Experiment gives TiCo2Si (Fm-3m) a saturation moment per atom of 0.49 μB (L2_1 Heusler, 5 K, SQUID magnetometry).
Q: What does r²SCAN give for TiCo₂Si (space group Fm3̄m, cubic)?
A: The magnetization M is 0.50 μB/atom.

Task: estimate the r²SCAN result for La3Au5Si2 (space group Cm).
Answer: theoretical density 10.46 g/cm3, signed distance to the hull of all other phases (positive above) 25 meV/atom, E_coh 4.67 eV atom⁻¹ and density of states at the Fermi energy 0.44 per eV per atom

Task: estimate the r²SCAN result for the (221) InCoRh₂ surface (space group Fm3̄m, cubic).
Answer: work function Φ 4.40 eV

Q: What does r²SCAN give for BaY3Si2 (space group C2/m)?
A: The enthalpy of formation is -0.64 eV atom⁻¹.

Q: What does r²SCAN give for the (001) Na₂Rb₃SiP₃ surface (space group Cmce, orthorhombic)?
A: The specific surface energy is 0.15 J/m2.

Q: What does a test of r²SCAN+U's magnetic order (no splitting calculated) give for RbFeF4 (space group Pmmn)?
A: The average altermagnetic spin splitting (HSE06) is 0.000 eV.

Task: estimate the r²SCAN result for K2GeSi3O9 (space group P63/m).
Answer: mean atomic volume 12.6 Å³/atom

When S (β (monoclinic), P21/c) is measured, the formation enthalpy is 0.3 kJ/mol.
Task: estimate the rev-vdW-DF2 result for S (space group P3221).
Answer: enthalpy of formation 0.02 eV atom⁻¹